Lattice constant a, by material and method

### Th2In (I4/mcm)
| source | value | notes |
|---|---|---|
| DFT-r2SCAN | 7.84 Å | calculated |
| measured | 7.787 Å | - |

### CaCu5-type LaNi5
| source | value | notes |
|---|---|---|
| DFT-HSE06 | 4.993 Å | calculated |
| DFT (LDA) | 4.866 Å | calculated |
| DFT-r2SCAN | 4.956 Å | calculated |
| DFT-PBE | 5 Å | calculated |
| rVV10 | 5.036 Å | calculated |
| measured | 5.016 Å | 295 K, neutron powder diffraction |
| measured | 5.014 Å | CaCu5 type |

### Lu5Si3 (P63/mcm)
| source | value | notes |
|---|---|---|
| PBE0 | 8.226 Å | calculated |
| DFT-PBE | 8.214 Å | calculated |
| DFT-PBEsol | 8.124 Å | calculated |
| DFT (LDA) | 8.042 Å | calculated |
| PBE+D3 | 8.131 Å | calculated |
| measured | 8.21 Å | Mn5Si3 type |

### Nb4CoP (P4/mcc)
| source | value | notes |
|---|---|---|
| DFT-r2SCAN | 6.115 Å | calculated |
| DFT-PBE | 6.133 Å | calculated |
| measured | 6.118 Å | Nb4CoSi type, X-ray diffraction |

### τ-MnAl (P4/mmm)
| source | value | notes |
|---|---|---|
| DFT-r2SCAN | 2.719 Å | calculated |
| DFT-PBE | 2.749 Å | calculated |
| measured | 2.773 Å | powder, synchrotron X-ray diffraction |

### CsPb2Cl5 (I4/mcm)
| source | value | notes |
|---|---|---|
| DFT (LDA) | 7.909 Å | calculated |
| measured | 8.107 Å | 223 K, diffraction |
| measured | 8.119 Å | tetragonal layered, single crystal, 300 K, single-crystal X-ray diffraction |
| measured | 8.13 Å | powder XRD |

### Se (P3121)
| source | value | notes |
|---|---|---|
| PBE+D3(BJ) | 4.06 Å | calculated |
| rev-vdW-DF2 | 4.115 Å | calculated |
| DFT (LDA) | 3.929 Å | calculated |
| DFT-PBEsol | 4.031 Å | calculated |
| measured | 4.364 Å | hexagonal, 299 K, X-ray diffraction |
| measured | 4.368 Å | trigonal chain structure, x-ray diffraction |
| measured | 4.364 Å | trigonal A8, 298 K |
| measured | 4.36 Å | hexagonal, 298 K |

### cubic perovskite CaTiO3
| source | value | notes |
|---|---|---|
| rev-vdW-DF2 | 3.859 Å | calculated |
| DFT-PBE | 3.882 Å | calculated |
| DFT (LDA) | 3.808 Å | calculated |
| DFT-HSE06 | 3.842 Å | calculated |
| DFT-r2SCAN | 3.852 Å | calculated |
| measured | 3.81 Å | E2_1 (perovskite type), listed as cubic, diffraction |
| measured | 3.85 Å | cubic perovskite, pseudocubic |